With r2SCAN+rVV10, we obtain for CuRbSe4 in P212121, No. 19 a mean atomic volume of 27 Å³ per atom.
With r2SCAN, we obtain for Al2C2Mg in P3m1, No. 156 a mean atomic volume of 12 Å³ per atom. When Al2C2Mg (P-3m1) is measured, the volume is 11.49 Å³/atom (298 K, diffraction).
Calculations on S2Sn in P42/nmc, No. 137 with HSE06+D3 yield a mean atomic volume of 25 Å³ per atom.
With r2SCAN+rVV10, we obtain for Cu2MgSe4Si in I-4, No. 82 a mean atomic volume of 22 Å³ per atom. In experiments on Cu2MgSe4Si (Pmn21), the volume is 21.98 Å³/atom (293 K, diffraction).
With r2SCAN+U+rVV10, we obtain for Cl6NiSn in P-31c, No. 163 a mean atomic volume of 24 Å³ per atom.
Calculations on LaNb3O12Sr3 in R3, No. 146 with HSE06 yield a mean atomic volume of 13 Å³ per atom.
With PBEsol, we obtain for Ti6GaC in R-3 a mean atomic volume of 15 Å³ per atom.
Calculations on Ca2Pd6Sb in R-3m, No. 166 with r2SCAN yield a mean atomic volume of 19 Å³ per atom.
Calculations on Ca2Co3O8 in C2/m with r2SCAN yield a mean atomic volume of 11 Å³ per atom.
Calculations on Ag2Lu2Sn in P4/mbm, No. 127 with r2SCAN yield a mean atomic volume of 22 Å³ per atom.
With HSE06, we obtain for Ba2O6SnTi in Fm-3m, No. 225 a mean atomic volume of 13 Å³ per atom.
With HSE06, we obtain for Sn3SiO5 in P21 a mean atomic volume of 16 Å³ per atom.